SCAN gives a free-standing 2D crystal of magnesium thioaluminate an EA of 3.03 eV.
When unstrained Ba2MgWO6 (Fm-3m) is measured, the volume is 13.35 Å³/atom (diffraction). optB88-vdW predicts that double perovskite Ba2MgWO6 (Fm-3m) (+1.6% biaxial strain in the (001) plane) has an atomic volume of 13.9 Å³ per atom.
PET-OMat-S (machine-learned potential) predicts that Cd6SSe2Te3 (P3m1, No. 156) (remark: without LO-TO splitting) has a top zone-centre optical mode of 257 cm-1.
rev-vdW-DF2 gives the zirconium titanium silicide ZrTiSi2 (Pmn21, No. 31) a calculated VBM–CBM gap of 0.00 eV.
PBE predicts that O2PbSTi (P4mm, No. 99) (remark: doubtful) has a total (electronic + ionic) dielectric constant of 102.5.
PET-OMAD-S (machine-learned potential) gives the ruthenium iridium nickel silicide RuIr3Ni2Si3 (P3m1, No. 156) (uniaxial strain ∥ [0001]: -3%) a strain-induced change in total energy of 5.285 meV/atom and an axial stress under uniaxial loading (tensile positive) of -3.810 GPa.
PBE predicts that CuGaSi (F-43m) (on the lattice of AgGaSi) has a mean nearest-neighbour distance of 2.652 Å and a ⟨dNN⟩ (Cu site, 4-fold coordination) of 2.652 Å.
LDA predicts that NBT (P4mm, No. 99) (pressure: 4 GPa) (remark: doubtful) has an effective mass of electrons of 0.73 m0.
MACE-MPA-0 (machine-learned potential) gives the strontium titanium iron oxide Sr2TiFeO6 (Fm-3m, No. 225) (in the unit cell of Sr2RuFeO6) a bulk elastic modulus of 132 GPa.
PW91 predicts that the Cu-Fe-Co-Ni compound CuFe2Co2Ni7 (P-4m2, No. 115) has a DOS within ~0.4 eV of EF of 0.964 states/eV per atom, a spin polarisation near the Fermi level of -54.93 % and a largest on-site spin moment of 2.657 μB.
GFN1-xTB (tight binding) predicts that NbSSe (P-6m2, No. 187) has an atomic volume of 16.3 Å³ per atom.
PW91 gives the Mn-Ni-Al-Sn compound MnNiAlSn (F-43m, No. 216) (in the unit cell of MnNiGaSn) a magnetic moment of 0.95 μB per atom.
GFN1-xTB (tight binding) predicts that the W-Mo compound W6Mo (Fmmm, No. 69) (uniaxial strain ∥ [010]: +1.5%) has an atomic volume of 17.4 Å³ per atom.
SevenNet-l3i5+D3(BJ) (machine-learned potential) gives germanium carbide (P3m1, No. 156) (-1.5% biaxial strain parallel to (0001)) an atomic volume of 11.6 Å³ per atom.
PBE gives Al2CdGeO6 (R3, No. 146) a direction-averaged hole mass mh (harmonic mean) of 1.981 m0.
HSE06 predicts that the calcium cadmium zinc oxide CaCdZn2O4 (Amm2, No. 38) (under biaxial strain of +3% in the (010) plane, other dimensions fixed) has a calculated minimum vertical band gap of 2.207 eV.